First-principles data

Al2CS (P3m1) | PBEsol | K$_{0}$: 97 GPa
CoFe$_{3}$Ni$_{5}$Pt$_{3}$ (Pmm2, #25) | EAM (force field) | lowest ω$_{opt}$(Γ) (< 0 if imaginary): 71.40 cm⁻¹
GaLaLi$_{2}$ (Fm$\bar{3}$m, #225) | PBE | ν$_{H}$: 0.261 | polycrystalline P-wave velocity: 3.997 km s⁻¹ | polycrystalline transverse sound velocity: 2.274 km s⁻¹ | elastic-constant Debye temperature T$_{D}$: 275.1 K
Ga3YN4 (Cm) | PBEsol | calculated bandgap: 1.31 eV
HfV2C2Si (P3m1), -2.4% biaxial strain in the (0001) plane | PBE | average volume per atom: 11.9 A^3/atom
GaN$_{2}$Y (R$\bar{3}$m, #166) | revPBE | hole effective mass (harmonic mean over directions): 0.666 m0
Mo$_{2}$SSe$_{2}$Te (P3m1, #156), +1.5% biaxial strain in the (0001) plane, other dimensions held | GW (G0W0 from LDA) (remark: doubtful) | calculated min. direct gap: 1.637 eV
ψ-Au$_{3}$In$_{2}$, -1% uniaxial strain along [11-20] | PET-OMat-S (machine-learned potential) | strain energy: -0.511 meV per atom | uniaxial stress (tension positive): 0.605 GPa
MgO$_{2}$Zn (R$\bar{3}$m, #166), +1% biaxial strain in the (0001) plane | PBE | average volume per atom: 10.0 A^3/atom
SnGe3O8 (C2/m), +1% uniaxial strain along [001] | HSE06@PBE | calculated min. direct gap: 3.392 eV
ε-InSe (P$\bar{6}$m2, #187) | PBE+D3(BJ) | K$_{0}$: 28 GPa; vs expt.: InSe (3-layer polytype, R3m): bulk modulus 35 GPa (ultrasonic measurement)
Al$_{4}$As$_{3}$P (Pmm2, #25), +2.25% biaxial strain in the (001) plane, other dimensions held | GFN1-xTB (tight binding) | strain energy: 9.510 meV per atom | mean biaxial stress (tension positive): 2.979 GPa
Ge3ZrO8 (Amm2) | PBE | average volume per atom: 11.4 A^3/atom
CoCrGe$_{2}$ (P2$_{1}$, #4), -1% uniaxial strain along [001] | PET-OMat-S (machine-learned potential) | average volume per atom: 13.1 A^3/atom
Hf$_{2}$S$_{2}$SeTe, atomically thin sheet, +1.5% biaxial strain in its plane | LDA | hole effective mass (harmonic mean over directions): 0.205 m0
AsGaIn$_{3}$P$_{3}$ (Pm, #6) | MACE-MPA-0+D3(BJ) (machine-learned potential) | average volume per atom: 25.1 A^3/atom